| compound | space group | case | experiment | functional | remark | result |
|---|---|---|---|---|---|---|
| Tl3BiSe3 | R3m | - | - | SevenNet-l3i5 (machine-learned potential) | - | C44 2.67 GPa; ν (Hill average) 0.357; vL (polycrystal) 1.411 km s⁻¹; vt (polycrystal) 0.665 km s⁻¹; θD from elastic constants 69.53 K |
| SnWO5 | Pm | - | - | GW (G₀W₀@PBE) | - | calculated band-gap energy 1.64 eV |
| ordered Sn0.25Si0.75O2 | Immm | - | - | DFT-PBE | - | calculated band-gap energy 3.44 eV |
| CoNi3Sn8 | P4/mmm | - | - | DFT (r2SCAN) | doubtful: it includes the strain energy of another functional's geometry | heat of formation -0.10 eV per atom |
| β-MnO2 | - | - | ordered moment 2.34 μB (rutile, for Mn, neutron scattering) | DFT-PBE | - | average DOS within approximately ±0.2 eV of the Fermi level 0.187 states/eV per atom; largest single-site spin moment (m_max) 2.444 μ_B |
| NiAs-type MnSe | - | (0001)-plane biaxial strain: +1% | unstrained MnSe (NaCl type, Fm-3m): band gap 2.5 eV | DFT-PBEsol | - | calculated band-gap energy 0.00 eV |
| niobium tungsten molybdenum sulfide (NbWMo2S8) | Cm | +1.2% strain applied along the [010] axis | - | PBE+D3(BJ) | - | distance from tungsten to the furthest atom in its first coordination sphere 2.414 Å; mean transverse strain ε_trans -0.242 % |
| TiTaSi2 | Pm | at 7.5 GPa | - | r2SCAN+SOC | - | calculated band-gap energy 0.00 eV |
| Fe2BaP2O8 | P-1 | +2.4% strain applied along the [010] axis | - | DFT-PBE | - | magnetic moment 0.62 Bohr magnetons per atom |
| Y4MgZnSe8 | F-43m | at 0.5 GPa | - | HSE06@PBE | - | calculated Eg^dir 1.581 eV |
| PbGe2C | R3m | - | - | DFT-PBEsol | - | average DOS within approximately ±0.2 eV of the Fermi level 0.110 states/eV per atom |
| Fe2Co3Cu3 intermetallic | P-4m2 | - | - | revTPSS | - | calculated band-gap energy 0.00 eV |
| ordered Ge0.5Si0.5C | R3m | - | - | DFT-PBEsol | - | calculated density 4.662 g/cm3; mean nearest-neighbor separation 1.905 Å; lattice constant a 3.155 Å; unit-cell parameter c 15.46 Å; ⟨d⟩ from the Ge site to its 4 NNs 1.958 Å |
| ordered Hf0.5Ti0.5Se2 | P21/m | P21/m ordering, 50% unlike pairs | - | DFT (r2SCAN) | doubtful: it includes the strain energy of another functional's geometry | heat of formation -1.28 eV per atom |
| tantalum nitride (Ta4N5) | I4/m | (110)-plane biaxial strain: +2% | - | DFT-PBEsol | - | V/N 11.3 A^3/atom |
| hafnium tungsten vanadium carbide (HfWVC3) | P-3m1 | P-3m1 ordering, 0% unlike pairs | - | PET-OMat-S (machine-learned potential) | - | ΔE vs. P3m1 order 32.37 meV/atom |
| Sb2S3 | C2/m | (001)-plane biaxial strain: -1.5% | unstrained Sb2S3 (Pnma): band gap 1.62 eV | PBE+D3(BJ) | - | calculated band-gap energy 0.92 eV |
| SnSiC2 | P3m1 | - | - | PW91 | - | harmonic mean of the directional hole effective masses 0.447 mₑ |
| Ti2CrSi6 | C222 | - | - | DFT-PBE | - | heat of formation -0.46 eV per atom |
| B1-MoN | - | - | - | optB88-vdW | - | average DOS within approximately ±0.2 eV of the Fermi level 0.894 states/eV per atom; average band velocity magnitude at EF 5.643 10⁵ m/s; energy difference ΔE with respect to the P63mc phase 395.5 meV/atom |
| zirconium tin sulfide (ZrSnS4) | - | ultrathin sheet | - | MS2 | doubtful: it includes the strain energy of another functional's geometry | heat of formation -1.05 eV per atom |
| ordered GaTe0.5Se0.25S0.25 | P3m1 | - | - | PBE+D3(BJ) | - | calculated density 5.064 g/cm3; mean nearest-neighbor separation 2.494 Å; lattice constant a 3.900 Å; unit-cell parameter c 16.06 Å; ⟨d⟩ from the Ga site to its 4 NNs 2.524 Å |
| indium niobium carbide (InNbC2) | P63mc | (0001)-plane biaxial strain: -4.5% | - | GLLB-SC | - | calculated band-gap energy 0.74 eV |
| gallium aluminum phosphide (Ga2AlP3) | Cm | - | - | revTPSS | doubtful: it includes the strain energy of another functional's geometry | heat of formation -0.44 eV per atom |